Formula, Symmetry, Case, Functional, Remark, Highest Γ-point phonon frequency [cm^-1], measured
IrPt₄, I4/m, -, r²SCAN, without LO-TO splitting, 175, -
In₃PSb₂, P3m1, -, PET-MAD-S 1.6 (machine-learned potential), without LO-TO splitting, 297, -
AuCuAl₂Se₄, I4̄, +1.12% [100]/[001] shear strain, GGA-PBEsol, without LO-TO splitting, 361, -
Ag₂ScGaSSe₃, P1, -, PET-OMAD-S (machine-learned potential), without LO-TO splitting, 346, -
MoIr, P4/mmm, -, optB88-vdW, without LO-TO splitting, 161, -
Al₅As₃O₃, Pmm2, -, r²SCAN, without LO-TO splitting, 1090, -
InPOTeSe₂, P1, -, HSE, without LO-TO splitting, 1018, -
SnPbSi, P3̄m1, -, LDA, without LO-TO splitting, 318, -
Ca₁₀CuAg, I4/mmm, (110)-plane biaxial strain: -1.2%, r²SCAN, without LO-TO splitting, 186, -
SbTeO, I4/mmm, -, r²SCAN, without LO-TO splitting, 338, -
SrMg2Se3, Immm, -, GGA-PBEsol, without LO-TO splitting, 247, -
Hf₂Zr₃Zn, P4/mmm, -, GGA-PBEsol, without LO-TO splitting, 183, -
SrPdGe₃, I4mm, under an applied pressure of 5 GPa, GGA-PBEsol, without LO-TO splitting, 245, -
AgTaNb2W4, C2/m, -, GGA-PBEsol, without LO-TO splitting, 266, -
V₂WC₂, R3m, -, HSE, without LO-TO splitting, 733, -
In₃SbSe₂, Immm, under an applied pressure of 0.5 GPa, LDA, without LO-TO splitting, 172, -
Ru2CuAl9, P-3m1, -, HSE, without LO-TO splitting, 424, -
CrAs₂, C2/m, +4.5% [001] uniaxial strain, GGA-PBEsol, without LO-TO splitting, 353, -
hcp Fe, P6₃/mmc, +0.75% [0001]/[11̄00] shear strain, HSE, without LO-TO splitting, 343, -
Zn₄As₂IBr, I4̄, -, GGA-PBEsol, without LO-TO splitting, 294, -
rhombohedral WS₂, -, -2.4% [11̄00] uniaxial strain, r²SCAN+D3(BJ), without LO-TO splitting, 444, "unstrained WS2 (P63/mmc): highest zone-centre phonon 438.3 cm⁻¹ (powder, 300 K, infrared reflectance)"
InSbS₃, Cmc2₁, -, PET-OMat-S+D3(BJ) (machine-learned potential), without LO-TO splitting, 315, -
Na₂ScSbSe₄, P2/m, -, GGA-PBEsol, without LO-TO splitting, 249, -
SrAlGaSe₄, Ama2, -, GGA-PBEsol, without LO-TO splitting, 386, -
SnPb₂CGe₂, I4̄m2, +3.6% [001]/[110] shear strain, HSE, without LO-TO splitting, 434, -
Ag2CdHfSe2Te2, Fmm2, -, GGA-PBEsol, without LO-TO splitting, 226, -
BeCu₂I₄, I4̄2m, -, MACE-MPA-0 (machine-learned potential), without LO-TO splitting, 409, -
WCu₅Al₄, P4/mmm, -, GGA-PBEsol, without LO-TO splitting, 304, -
Ti₂Pt₂Ni₂InAl, P4̄m2, -, MACE-MPA-0 (machine-learned potential), without LO-TO splitting, 316, -
LiCaCoH₆, F4̄3m, -, MACE-MPA-0 (machine-learned potential), without LO-TO splitting, 1862, -
Ca₄GeS₅, I4, -, GGA-PBEsol, without LO-TO splitting, 256, -
Y₄AsBiSb₂, Cmmm, (001)-plane biaxial strain: -2.4%, HSE, without LO-TO splitting, 205, -